First-principles data

formula	symmetry	functional	calculated band-gap energy [eV]	experiment
MnFeCo2	Imm2, #44	r2SCAN	0.0	-
AuAlS2	C2/c, #15	r2SCAN+rVV10	2.9	-
Li6FeH8	Fm-3m, #225	r2SCAN	1.3	-
MgCd2ZnTe4	I-4, #82	HSE06	2.1	-
ludlamite Fe3(PO4)2·4H2O	-	HSE06	4.2	-
K2TlInBr6	R3	HSE06	3.0	-
Hg2TiV2S6	C2/m, #12	HSE06	0.0	-
K2Ag2HgCl6	C2/m	HSE06	3.2	-
Ag2HgSnTe3S	Cm, #8	GW (G₀W₀@HSE06)	0.7	-
Mn2AuI8	C2/m, #12	HSE06	0.0	-
PuICl	C2/m, #12	HSE06	0.1	-
C12H18N2O2	C2/c	HSE06	4.2	-
hexagonal yttrium(III) phosphate	-	HSE06	7.3	YPO4 (I41/amd): optical gap 8.55 eV (powder, 7 K, exciton peak in VUV luminescence excitation spectrum)
Ca2Pt3Al4Si	P-4m2, #115	r2SCAN	0.0	-
Ti3Ga	Pmmn	r2SCAN	0.0	-
Pb6(BP4O16)(PO4)	P-4, #81	r2SCAN	4.2	-